Calculated properties

Calculations on ordered Cs0.5Rb2.5AuBr2 (C2/m) ((001) plane strained biaxially by -1%) with DFT (PBEsol) yield a min. optical phonon freq. at Γ (imag. as negative) of 32.10 cm-1, a ⟨ε∞⟩ of 3.005 and a direction-averaged n(0) of 1.734.
With DFT (PBEsol), we obtain for ordered Nb3Mo1.5W0.5 (Amm2) a bulk modulus of 224 GPa.
Calculations on the barium palladium antimonide BaPdSb (P-6m2) with PET-OMat-S (machine-learned potential) yield a min. optical phonon freq. at Γ (imag. as negative) of 58.38 cm-1.
With SevenNet-0 (machine-learned potential), we obtain for Sn2HfGeN4 (Cm) a min. optical phonon freq. at Γ (imag. as negative) of 61.74 cm-1.
As measured, unstrained ErH2 (fluorite, Fm-3m) has a density of 8.36 g/cm³. Calculations on beta-ErH2 (Fm-3m) (-2% biaxial strain in the (110) plane) with DFT (PBEsol) yield a mass density of 8.497 g cm⁻³, a mean nearest-neighbour (NN) spacing of 2.198 Å, a shortest H–X distance (X in the first shell) of 2.198 Å, a largest H–ligand distance in the first coordination shell of 2.216 Å and a strain perpendicular to the (110) plane of 1.091 %.
Calculations on β-GaSe (P63/mmc) (+1.5% uniaxial deformation along [1-100], cell otherwise fixed) with r2SCAN+D3(BJ) yield a mean nearest-neighbour (NN) spacing of 2.447 Å, a shortest Se–X distance (X in the first shell) of 2.461 Å and a largest Se–ligand distance in the first coordination shell of 2.471 Å.
Calculations on ordered AgBTe0.5SSe0.5 (C2) ((001) plane strained biaxially by +3.6%) with RS-DDH yield a computed band gap of 2.02 eV.
Calculations on Ga3NAs2 (I-4m2) (+1% biaxial strain in the (001) plane) with PET-OMat-S (machine-learned potential) yield an elastic strain energy of 1.646 meV per atom and a half-trace of the in-plane stress tensor (compression negative) of 1.370 GPa.
With r2SCAN meta-GGA, we obtain for the potassium magnesium arsenide KMgAs (P4/nmm) an average κL at room temperature of 4.512 W m-1 K-1, an in-plane (⊥ c) lattice thermal conductivity at room temperature of 5.844 W m-1 K-1, a lattice thermal conductivity parallel to c (300 K) of 1.847 W m-1 K-1 and an average lattice thermal conductivity of the isotopically pure crystal at room temperature of 4.598 W m-1 K-1.
Calculations on RbCdClBr2 (P21/m) (+1.5% biaxial strain in the (001) plane, other dimensions held) with r2SCAN meta-GGA yield a min. optical phonon freq. at Γ (imag. as negative) of 36.88 cm-1, a ⟨ε∞⟩ of 2.982 and a direction-averaged n(0) of 1.727.
With rMS-RPBEl, we obtain for ordered MgCuAs0.25P0.75 (I4mm) (remark: doubtful: the gap is so narrow that the bands may be inverted) an effective mass of electrons of 0.48 m₀.
Calculations on La3Tl3S3TeSe2 (Cm) with WC (remark: doubtful: it includes the strain energy of another functional's geometry) yield a formation enthalpy of -1.44 eV atom⁻¹.
Calculations on Pd6Ag2B (Fm-3m) with optB86b-vdW yield a formation enthalpy of -0.17 eV atom⁻¹.
Calculations on the tantalum niobium sulfide Ta2NbS6 (Cm) with HSE06+D3(BJ) yield a cell volume per atom of 18.2 Å³ per atom.
Calculations on the Ti-In compound Ti2In (P63/mmc) with MACE-MPA-0 (machine-learned potential) yield a formation enthalpy of -0.14 eV atom⁻¹.
Calculations on Fr5CuO2Te (P4/mmm) with HSE06 hybrid DFT yield a computed band gap of 1.47 eV.
With PET-MAD-S 1.6 (machine-learned potential), we obtain for CsYHgF6 (P312) (+1% uniaxial strain along [0001]) a cell volume per atom of 22.6 Å³ per atom.
As measured, Si0.75Ge0.25 (diamond-type random alloy, Fd-3m) has a highest zone-centre phonon of 502 cm⁻¹ (film, 300 K, Raman scattering). With r2SCAN meta-GGA, we obtain for GeSi3 (P2/m) (-1.5% biaxial strain in the (010) plane, other dimensions held) (remark: without LO-TO splitting) a maximum zone-center phonon frequency (no LO-TO splitting) of 521 cm-1.
With rVV10, we obtain for Nb2SnS2Se4 (P3m1) an elastic constant C33 of 47.54 GPa, an elastic constant C44 of 12.83 GPa and a ν_VRH of 0.253.
With BEEF-vdW, we obtain for Ti3Si4C7 (R3m) a bulk modulus of 182 GPa.
With DFT (PBEsol), we obtain for In3As2Sb (P31m) a bulk modulus of 50 GPa.
Calculations on the lithium rhodium selenide LiRhSe2 (R-3m) with HSE06 hybrid DFT yield a computed band gap of 1.57 eV.
Calculations on the La-Rh compound La2Rh (R-3m) with optB88-vdW yield a cell volume per atom of 32.5 Å³ per atom.
Calculations on MnIrTe (F-43m) with TM yield a formation enthalpy of -0.05 eV atom⁻¹.